Computed values

Task: estimate the GW (G₀W₀@PBE) result for ordered AlSb0.25P0.75 (P-43m).
Answer: calculated band gap 1.16 eV

Q: What does HSE06@PBE give for tetragonal K2SnBr6 (P4/mnc) (+2% strain along [100], no Poisson relaxation)?
A: The calculated E_g^dir is 2.591 eV.

Q: What does vdW-DF-cx give for Ti3W3Al2C4 (P3m1)?
A: The enthalpy of formation is -0.59 eV atom⁻¹.

Task: estimate the r2SCAN result for SnSi5C6 (C2) (+0.8% biaxial strain in the (100) plane).
Answer: hole conductivity effective mass (directional harmonic mean) 0.484 m0, strain energy 2.224 meV/atom and mean biaxial stress (tension positive) 4.073 GPa

Task: estimate the PBE result for wurtzite GaP (P63mc).
Answer: cell volume per atom 20.9 A^3/atom
Experiment gives GaP (F-43m) a volume of 20.24 Å³/atom (diffraction).

Task: estimate the r2SCAN result for SnSi5 (P3m1).
Answer: enthalpy of formation 0.11 eV atom⁻¹

Task: estimate the PBE+U result for SrMn4CrO7 (Cmc21).
Answer: cell parameter a 6.071 angstrom, unit-cell edge length b 10.98 angstrom and c 10.49 angstrom

Q: What does PBE give for LaYS3 (P3m1)?
A: The bulk modulus K is 61 GPa.

Q: What does Stillinger-Weber (force field) give for ordered Cd0.5Hg0.5Se (Pmn21)?
A: The Voigt–Reuss–Hill shear modulus is 24.45 GPa, the aggregate Young's modulus Y (VRH) is 63.51 GPa, the Poisson's ratio from the Hill-averaged bulk and shear moduli is 0.299, the longitudinal acoustic velocity (polycrystalline average) is 3.487 km/s, the aggregate shear-wave velocity V_S is 1.869 km/s and the Debye temperature from elastic wave velocities is 204.8 K.

Task: estimate the PBE0@PBE result for Zn8S7Se (P3m1) (+2% uniaxial strain along [0001]).
Answer: calculated band gap 3.48 eV

Task: estimate the PBE result for Cd2AlNbS6 (R3) (biaxially strained by +1.5% in the (11-20) plane) (remark: doubtful).
Answer: hole conductivity effective mass (directional harmonic mean) 0.411 m0

Q: What does PBE give for YScGaN3 (Cm)?
A: The hole conductivity effective mass (directional harmonic mean) is 0.405 m0.

Task: estimate the PBEsol result for HfVGe2 (R-3m).
Answer: DOS within ~0.2 eV of E_F 0.733 states/eV per atom, Fermi-surface average of v_F 2.701 10⁵ m/s, spin polarization near E_F 18.04 % and maximum local spin moment 0.480 Bohr magnetons

Q: What does r²SCAN+SOC give for InBiS2 (P-6m2) (under 1.5 GPa pressure)?
A: The Fermi-surface average of v_F is 4.065 10⁵ m/s.

Q: What does PBE give for ordered Ga0.5Al0.5P (R3m) (biaxially strained by -3% in the (0001) plane) (remark: without LO-TO splitting)?
A: The highest optical phonon frequency at Γ is 461 cm⁻¹.

Q: What does PET-MAD-S 1.6 (machine-learned potential) give for Si2N2O (Cmc21) (-2.4% biaxial strain in the (001) plane)?
A: The strain energy is 13.04 meV/atom and the mean biaxial stress (tension positive) is -7.028 GPa.

Q: What does PET-MAD-S 1.6 (machine-learned potential) give for orthorhombic MgGeN2 (Pna21) (+3% biaxial strain in the (100) plane)?
A: The strain energy is 20.05 meV/atom and the mean biaxial stress (tension positive) is 8.796 GPa.

Q: What does PBEsol give for PbCdSSe (R3m)?
A: The lowest optical phonon frequency at Γ (imaginary shown as negative) is 64.52 cm⁻¹.

Q: What does HSE06 give for 8H-SiC (under uniaxial strain of -1.5% in the [11-20] direction)?
A: The calculated band gap is 2.53 eV.
Experimentally, unstrained SiC (8H, P63mc) has a band gap of 2.86 eV (indirect, exciton gap).

Q: What does LDA give for RbSnBr3 (Pm-3m)?
A: The bulk modulus K is 24 GPa.

Q: What does PBE give for cubic perovskite SnTiO3?
A: The calculated E_g^dir is 1.149 eV.

Q: What does PBE give for 2H-YCuO2 (P63/mmc)?
A: The cell volume per atom is 15.6 A^3/atom.

Task: estimate the PBE+D3(BJ) result for Mo2ReS6 (P3m1) (biaxially strained by -1.5% in the (0001) plane).
Answer: cell parameter a 3.111 angstrom, c 18.10 angstrom, ρ 6.243 g/cc, nearest-neighbor distance averaged over all atoms 2.394 angstrom, shortest bond length from Re to its first coordination sphere 2.395 angstrom and longest Re bond length in the first coordination shell 2.409 angstrom

Task: estimate the r²SCAN+rVV10 result for YLu3Ni4Sb4 (P-43m) (under 9 GPa pressure).
Answer: cell volume per atom 18.7 A^3/atom

Task: estimate the r2SCAN result for Y3GaN4 (R-3m).
Answer: enthalpy of formation -1.49 eV atom⁻¹

Q: What does PBE+D3(BJ) give for BiSb3Se2Te4 (R3m)?
A: The enthalpy of formation is -0.20 eV atom⁻¹.

Task: estimate the PET-OMat-S+D3(BJ) (machine-learned potential) result for Bi6Se2Te7 (C2/m).
Answer: cell volume per atom 32.7 A^3/atom

Q: What does rev-vdW-DF2 give for h-BN (biaxially strained by +1% in the (0001) plane) (remark: doubtful)?
A: The hole conductivity effective mass (directional harmonic mean) is 1.181 m0.

Task: estimate the PET-MAD-S 1.6 (machine-learned potential) result for SnPbSe2 (R-3m) (biaxially strained by -3.6% in the (10-10) plane) (remark: without LO-TO splitting).
Answer: highest optical phonon frequency at Γ 143 cm⁻¹

Q: What does HSE06@PBE give for CdZnSi2S6 (R3) (sheared by +3.38% between the [11-20] and [1-100] axes)?
A: The calculated band gap is 2.31 eV.

Q: What does PBE give for CaTi2SnS6 (P4/mmm)?
A: The cell volume per atom is 21.3 A^3/atom.

Task: estimate the PBEsol+D3(BJ) result for spinel CdAl2O4 (under uniaxial strain of +1.6% in the [001] direction).
Answer: calculated band gap 2.68 eV